First-principles data

## LiCrSe2 [Fd-3m]
DFT-r2SCAN results
heat of formation: -1.1 eV per atom

## RaCa2Cl6 [P-31m]
r2SCAN+rVV10 results
heat of formation: -2.8 eV per atom

## NaSnN [P63mc]
r2SCANh results
heat of formation: -0.2 eV per atom

## RbTlH2 [Cmcm]
DFT-r2SCAN results
heat of formation: -0.1 eV per atom

## MgAu2In [Fm-3m]
DFT-r2SCAN results
heat of formation: -0.4 eV per atom

## K2NiPdF6 [Fm-3m]
r2SCAN+U results
heat of formation: -2.4 eV per atom

## ZrNi3 [Pm-3m]
DFT-PBE results
heat of formation: -0.4 eV per atom

## La3Pd4Zn4 [Immm]
DFT-r2SCAN results
heat of formation: -0.7 eV per atom

## HfSiO4 [I41/amd]
DFT-HSE06 results
heat of formation: -3.3 eV per atom
experiment: formation enthalpy -2050 kJ/mol (powder, 298 K, drop solution calorimetry)

## Li5AlS4 [P2_1/m]
DFT-r2SCAN results
heat of formation: -1.5 eV per atom

## Rb3NbSe4 [I-43m]
DFT-PBE results
heat of formation: -1.1 eV per atom

## LaBiAl2O6 [Pc]
DFT-r2SCAN results
heat of formation: -2.9 eV per atom

## BaAg2Hg2S4 [P4/nbm]
r2SCAN+rVV10 results
heat of formation: -0.7 eV per atom

## PdSeIBr [P-1]
r2SCAN+rVV10 results
heat of formation: -0.3 eV per atom

## ScMoO3 [R32]
r2SCAN+U results
heat of formation: -2.9 eV per atom

## MnNiGe [F-43m]
DFT-r2SCAN results
heat of formation: -0.2 eV per atom

## NaCdCl3 [R-3m]
HSE06+D3 results
heat of formation: -1.5 eV per atom

## CaPt(CN)2 [Immm]
DFT-r2SCAN results
heat of formation: -0.4 eV per atom

## (H3PO)(PI3) [P1]
r2SCAN+D4 results
heat of formation: -0.3 eV per atom

## CaPtO3 [R-3]
r2SCAN+U results
heat of formation: -1.8 eV per atom

## BaGa2B2O7 [Cmcm]
DFT-HSE06 results
heat of formation: -2.5 eV per atom

## chalcopyrite silver aluminum sulfide [I-42d]
HSEsol results
heat of formation: -0.9 eV per atom

## BaRu2Ge2 [I4/mmm]
DFT-r2SCAN results
heat of formation: -0.5 eV per atom

## ScCrTcRu [F-43m], no spin
DFT-r2SCAN results
heat of formation: -0.1 eV per atom

## Lu2Pt2Pb [P4/mbm]
DFT-PBE results
heat of formation: -1.0 eV per atom

## boron triiodide (BI3) [P6_3/m]
r2SCAN+rVV10 results
heat of formation: -0.1 eV per atom
experiment: formation enthalpy -37 kJ/mol

## Mg4PbBi [P4/mmm]
DFT-r2SCAN results
heat of formation: -0.1 eV per atom

## Cs3Pd2P4 [Amm2]
DFT-r2SCAN results
heat of formation: -0.5 eV per atom

## cobalt tetrafluoride (CoF4) [C2/c]
r2SCAN+U results
heat of formation: -1.7 eV per atom

## Ag2BaSnTe4 [I222]
DFT-r2SCAN results
heat of formation: -0.7 eV per atom

## 1T-hafnium ditelluride
r2SCAN+D4 results
heat of formation: -1.0 eV per atom

## Ni(OH)3 [R3c]
r2SCAN+U+rVV10 results
heat of formation: -1.0 eV per atom
experiment: Ni(OH)3 (phase not stated): formation enthalpy -678.8 kJ/mol, or -1.005 eV/atom (298 K)